DFT results

trigonal GeSi2 (space group P-3m1), -0.5% (0001) biaxial strain; Tersoff (force field); energy relative to the unstrained cell 0.678 meV/atom; mean in-plane stress, positive in tension -1.046 GPa
monoclinic copper indium iron sulfide (Cu3InFe2S6) (space group C2); LDA (remark: not the ground state); density of states within about 0.4 eV of the Fermi level 0.732 states/eV per atom; spin polarisation near the Fermi level -20.18 %; largest spin moment on one atom 2.522 μB
Y2RuFeZn (space group Imm2); PET-OMat-S (machine-learned potential) (remark: without LO-TO splitting); highest zone-center phonon 219 cm-1
VSiGe (space group P3212); r²SCAN; density 6.248 g/cm³; mean distance to the nearest neighbour 2.526 Å; lattice constant a 4.655 Å; lattice constant c 6.443 Å; mean distance from the V site to its 10 nearest neighbours 2.628 Å
trigonal W2Mo2SSe7 (space group P3m1); rMS-RPBEl (remark: doubtful: it includes the strain energy of another functional's geometry); formation energy -0.53 eV/atom
Mg8Cu2AlZn (space group P422), +0.5% uniaxial strain along [001]; PBEsol (remark: without LO-TO splitting); highest zone-center phonon 302 cm-1
trigonal C2NbMo3 (space group P-3m1); r²SCAN; density 8.721 g/cm³; mean distance to the nearest neighbour 2.126 Å; lattice constant a 6.149 Å; lattice constant c 4.707 Å; mean distance from Mo to its 3 nearest neighbours 2.120 Å; mean distance from Nb to its 3 nearest neighbours 2.163 Å
trigonal intermetallic SrYZn2Ga2 (space group P-3m1); HISS; calculated band gap 0.00 eV
monoclinic PNO2F6 (space group C2/m); rVV10 (remark: doubtful); volume 11.9 Å³/atom
trigonal indium gallium telluride (In2GaTe3) (space group P-3m1); PET-MAD-S 1.6 (machine-learned potential); lowest optical phonon at the zone centre (negative if imaginary) 61.06 cm⁻¹
tetragonal intermetallic CaMgPd6 (space group P4/mmm); r²SCAN; lattice constant a 4.022 Å; lattice constant c 7.984 Å; density 9.040 g/cm³; mean distance to the nearest neighbour 2.779 Å
hexagonal LaTeF (space group P-6m2); PBEsol; hole mass (harmonic mean over directions) 0.317 m_e; shear modulus (Hill average) 40.68 GPa; Young's modulus (Hill average) 103.7 GPa; elastic constant C11 138.6 GPa; elastic constant C12 67.38 GPa
TiTaNbC3 (space group P4mm); r²SCAN; resistivity at 300 K 23.7 μΩ cm
tetragonal intermetallic MgZr2Au3 (space group P4/mmm); PBEsol; lowest optical phonon at the zone centre (negative if imaginary) 59.26 cm⁻¹
orthorhombic intermetallic ZnAl3 (space group Cmmm); HSE06; calculated band gap 0.00 eV
rhombohedral calcium platinum gallium oxide (Ca2PtGaO6) (space group R-3), P = 4 GPa; r²SCAN; lattice constant a 5.457 Å; lattice constant c 12.84 Å; density 6.634 g/cm³; mean distance to the nearest neighbour 2.014 Å; shortest distance from Ga to its first shell of neighbours 1.947 Å; longest distance from Ga to its first shell of neighbours 1.947 Å
tetragonal intermetallic Sc2TiRh3 (space group P4/mmm); PBEsol (remark: without LO-TO splitting); highest zone-center phonon 295 cm-1
trigonal GaB3As3P (space group P3m1); PBEsol; density of states within about 0.2 eV of the Fermi level 0.129 states/eV per atom
trigonal HfZr2SiC4 (space group P3m1), -1.5% (11-20) biaxial strain; PBEsol; energy relative to the unstrained cell 4.990 meV/atom; mean in-plane stress, positive in tension -3.530 GPa
Mg2SiSe4 (space group I-42m); PBEsol+D3 (remark: doubtful: it relaxed to a cell whose proportions differ from the given one's by over 8%); hole mass (harmonic mean over directions) 0.957 m_e
cubic scandium aluminum tin carbide (Sc6AlSnC2) (space group Fm-3m); LDA; transverse speed of sound in a polycrystal 4.716 km/s; elastic Debye temperature 597.6 K; energy of mixing from Sc3AlC and Sc3SnC in the Pm-3m structure -18.11 meV/atom
tetragonal Ga2BP3 (space group I-4m2), fixed Al2BP3 cell; r²SCAN; calculated band gap 0.97 eV
SO2 (space group P212121), at 4 GPa; vdW-DF-C09 (remark: without LO-TO splitting); highest zone-center phonon 1185 cm-1 [expt.: SO2 (Aea2) at ambient pressure: highest zone-centre phonon 1322 cm⁻¹ (infrared absorption)]
cubic intermetallic TiMoNiAl (space group F-43m); PET-OMat-S (machine-learned potential); formation energy -0.22 eV/atom
rhombohedral potassium cerium iron oxide (KCe2FeO6) (space group R-3); PBEsol+SOC (remark: doubtful: the run may have ended in a false, metastable or unconverged electronic or spin state); magnetic moment 0.10 μB/atom
L10 PtPd (space group P4/mmm); r²SCAN; resistivity at 300 K 9.6 μΩ cm
tetragonal ordered K2Se0.5Te0.5 (space group P4/mmm); r²SCAN; lowest optical phonon at the zone centre (negative if imaginary) 65.95 cm⁻¹; mean lattice thermal conductivity at 300 K 1.994 W/(m K); lattice thermal conductivity across the c axis at 300 K 2.066 W/(m K); lattice thermal conductivity along the c axis at 300 K 1.851 W/(m K); mean lattice thermal conductivity at 300 K with a single isotope of each element 2.012 W/(m K)
GeFBr (space group C2/m); DD-RSH-CAM; calculated band gap 4.60 eV
tetragonal Cu2SiO4 (space group I-42d); MS-B86bl; density of states within about 0.4 eV of the Fermi level 0.378 states/eV per atom; spin polarisation near the Fermi level -69.17 %; largest spin moment on one atom 0.701 μB
hexagonal intermetallic Be5Ti (space group P6/mmm), fixed Be5Zr cell; LDA; calculated band gap 0.00 eV
tetragonal Li2PbGeS4 (space group I-42m), fixed Li2PbGeSe4 cell; HSE06; calculated band gap 2.95 eV [expt.: unstrained Li2PbGeS4 (I-42m): band gap 2.41 eV]
orthorhombic intermetallic TiRh5 (space group Cmmm); PBEsol; density of states within about 0.2 eV of the Fermi level 1.071 states/eV per atom